When NiAs-type CrTe in P63/mmc (spins alternating (10-10) planes) is calculated with DFT-PBEsol, the average DOS within approximately ±0.4 eV of the Fermi level is 0.678 states/eV per atom, the maximum atom-resolved spin moment is 3.255 μ_B and the energy relative to the FM-initialized state is 74.40 meV per Cr atom. As measured, CrTe (NiAs type, P63/mmc) has an ordered moment of 2.45 μB (for Cr).
When KCoF3 in P4/mmm (at 1.5 GPa) is calculated with rSCAN, the average DOS within approximately ±0.4 eV of the Fermi level is 0.693 states/eV per atom and the maximum atom-resolved spin moment is 2.727 μ_B. Experiment gives KCoF3 (P4/mmm) at ambient pressure an ordered moment of 3.33 μB (powder, for Co, neutron diffraction).
We ran DFT-r2SCAN on TaNbN2 in P3m1 and found that its average DOS within approximately ±0.4 eV of the Fermi level is 0.248 states/eV per atom.
We ran DFT-PBEsol on Ti4TaNb2Al9 in Pmmm (+3% biaxial strain in the (010) plane) and found that its average DOS within approximately ±0.4 eV of the Fermi level is 0.629 states/eV per atom.
When VW3S4Te4 in Pm, No. 6 is calculated with DFT-r2SCAN, the average DOS within approximately ±0.4 eV of the Fermi level is 0.341 states/eV per atom.
We ran GFN1-xTB (tight binding) on Ti8Li3O16 in P-4m2, No. 115 and found that its average DOS within approximately ±0.4 eV of the Fermi level is 0.438 states/eV per atom.
When Pd2Mn in Pnma, No. 62 is calculated with DFT-PBE, the average DOS within approximately ±0.4 eV of the Fermi level is 0.535 states/eV per atom and the maximum atom-resolved spin moment is 3.690 μ_B. In experiments on it, the ordered moment is 4 μB (orthorhombic, powder, for Mn, sample with 32 at% Mn, neutron diffraction).
We ran DFT-r2SCAN on MoTiN2 in Cc, No. 9 (biaxial ε∥ = -0.75%, (100) plane) and found that its average DOS within approximately ±0.4 eV of the Fermi level is 0.397 states/eV per atom, its strain-induced change in total energy is 2.241 meV/atom and its average in-plane stress (σxx + σyy)/2 (tensile > 0) is -4.214 GPa.